Calculations on ordered Mg0.5Hg0.5Se5 (C2/m, No. 12) with SevenNet-l3i5 (machine-learned potential) yield an enthalpy of formation of -0.1 eV per atom.

Calculations on Ba2O9SrTi3 (P4/mmm, No. 123) with GGA-PBEsol yield a lattice parameter a of 3.956 Å, a c lattice constant of 11.86 Å, a ρ of 5.814 g/cm³ and a mean distance to the closest neighbouring atom of 2.130 Å.

With GGA-PBE, we obtain for ordered NiGe0.25Si0.75 (Pm, No. 6) a shortest Si nearest-neighbour distance of 2.280 Å and a largest Si–ligand distance in the first coordination shell of 2.753 Å.

Calculations on Mn2Ir4HgGe (R-3m) (on the lattice of Mn2Co4HgGe) with LDA yield a net magnetic moment μ of 0.9 μB per atom.

Calculations on rhombohedral double perovskite Ba2BiO6Ta with GGA-PBE yield a calculated lowest direct bandgap of 2.595 eV. In experiments on Ba2BiO6Ta (R-3), the band gap is 3.2 eV (film, 40 nm, optical absorption).

Calculations on Al4Sb3As (P-43m) with GGA-PBEsol (remark: doubtful) yield a static k value of 13.

Calculations on Cd2ClP (R3m, No. 160) (+0.8% equibiaxial strain in (0001)) with GGA-PBEsol yield a calculated VBM–CBM gap of 0.0 eV.

With r²SCAN, we obtain for ordered Ge0.75Si0.25O2 (C2, No. 5) (+1.6% equibiaxial strain in (010)) a calculated lowest direct bandgap of 4.267 eV.